Simulation summary

- CTi2 in No. 166, -1% isotropic strain within the (10-10) plane: DFT (PBEsol) volume per atom 13 A^3/atom
- NbSb2Ta in No. 44: DFT (PBEsol) volume per atom 21 A^3/atom
- GeTe in No. 194: PW91 volume per atom 28 A^3/atom [experimental value: GeTe (Fm-3m): volume 26.81 Å³/atom (diffraction)]
- Ge3NiSi3Ti5 in No. 44: SevenNet-l3i5 (machine-learned potential) (remark: doubtful: it relaxed to a cell whose proportions differ from the given one's by over 8%) volume per atom 15 A^3/atom
- O4ScTa in No. 119: DFT (PBEsol) volume per atom 13 A^3/atom
- Na2Li2TeSe in R3m: r2SCAN meta-GGA volume per atom 25 A^3/atom
- HV2 in No. 12: PET-OMAD-S (machine-learned potential) volume per atom 9 A^3/atom
- Ge3N8Si3 in No. 174: r2SCAN meta-GGA volume per atom 11 A^3/atom
- Mg3S8Zn5 in No. 6, +1% isotropic strain within the (100) plane: DFT-LDA volume per atom 20 A^3/atom
- CdMg2O5Zn2 in No. 160: r2SCAN meta-GGA volume per atom 13 A^3/atom
- AgAlS2 in P3m1: PET-MAD-S 1.6 (machine-learned potential) volume per atom 18 A^3/atom [experimental value: volume 18.14 Å³/atom (diffraction)]
- InSb-I: DFT (PBE) volume per atom 37 A^3/atom [experimental value: volume 33.98 Å³/atom (diffraction)]
- RuAs in P63mc: r2SCAN meta-GGA volume per atom 20 A^3/atom
- IrOsSe4 in No. 10, external pressure of 1 GPa: DFT-LDA volume per atom 19 A^3/atom
- LaTaN2O in Fmmm: DFT (PBE) volume per atom 13 A^3/atom
- TiTaSi2 in Pmm2: DFT (PBEsol) volume per atom 15 A^3/atom